DFT-HSE06 gives MgCd2ZnSe4 (space group I-4) a theoretical minimum direct band gap of 2.18 eV.
DFT-r2SCAN gives BaSeO3 (space group P21/m) a theoretical minimum direct band gap of 4.36 eV and a theoretical E_gap with SO coupling of 4.36 eV.
DFT-HSE06 predicts that Ruddlesden-Popper Sr3Fe2O6 (space group I4/mmm) has a theoretical minimum direct band gap of 3.60 eV, a volumetric mass density of 5.16 g/cm3 and an energy relative to competing phases of -14 meV per atom.
DFT-HSE06 gives rhombohedral LaAlO3 (space group R-3c) a theoretical minimum direct band gap of 5.37 eV and a theoretical E_gap with SO coupling of 5.31 eV. Experiment gives it a band gap of 5.6 eV (perovskite) and a band gap of 5.6 eV (single crystal, optical measurement).
DFT-HSE06 predicts that ZnFeGe2O6 (space group C2/c) has a theoretical minimum direct band gap of 1.56 eV, a volumetric mass density of 5.21 g/cm3 and an energy relative to competing phases of 27 meV per atom.
DFT-HSE06 gives AgCdInS3 (space group Cm) a theoretical minimum direct band gap of 1.26 eV.
DFT-HSE06 predicts that K2U2O7 (space group P21/c) has a theoretical minimum direct band gap of 3.69 eV, a volumetric mass density of 5.99 g/cm3 and an energy relative to competing phases of -76 meV per atom.
r²SCANh predicts that PbTeSe3 (space group P21/c) has a theoretical minimum direct band gap of 1.88 eV, a theoretical E_gap with SO coupling of 1.69 eV, a volumetric mass density of 5.99 g/cm3 and an energy relative to competing phases of 40 meV per atom.
DFT-HSE06 predicts that Ca2BiScO6 (space group P21/c) has a theoretical minimum direct band gap of 3.85 eV.
DFT-HSE06 predicts that Bi6MoO12 (space group R-3) has a theoretical minimum direct band gap of 2.98 eV.
DFT-HSE06 predicts that TlSbTe2 (space group R-3m) has a theoretical minimum direct band gap of 0.32 eV and a theoretical E_gap with SO coupling of 0.00 eV.
DFT-HSE06 gives Ag2BeSnSe4 (space group I-42m) a theoretical minimum direct band gap of 0.73 eV and a theoretical E_gap with SO coupling of 0.63 eV.